Calculated properties

Co2FeAl (space group P4/mmm) | DFT (r2SCAN) | pressure coefficient dω/dp of the highest optical phonon: 3.3 cm-1/GPa | mode gamma of the highest-energy phonon: 1.78 | γ_min for phonon modes with ω ≥ 50 cm-1: 1.44 | K: 198 GPa
6H-ZnBa3Sb2O9 | DFT (r2SCAN) | pressure coefficient dω/dp of the highest optical phonon: 7.9 cm-1/GPa | mode gamma of the highest-energy phonon: 1.21 | γ_min for phonon modes with ω ≥ 50 cm-1: 0.42 | K: 115 GPa
orthorhombic Ga2Se3 (space group Imm2) | r2SCAN+rVV10 | pressure coefficient dω/dp of the highest optical phonon: 4.1 cm-1/GPa | mode gamma of the highest-energy phonon: 0.53 | γ_min for phonon modes with ω ≥ 50 cm-1: 0.1 | K: 37 GPa; vs measured: Ga2Se3 (Cc): bulk modulus 51 GPa (powder, high-pressure X-ray diffraction)
orthorhombic IrYSi (space group Pnma, No. 62) | DFT (r2SCAN) | pressure coefficient dω/dp of the highest optical phonon: 3.3 cm-1/GPa | mode gamma of the highest-energy phonon: 1.40 | γ_min for phonon modes with ω ≥ 50 cm-1: 1.34 | K: 151 GPa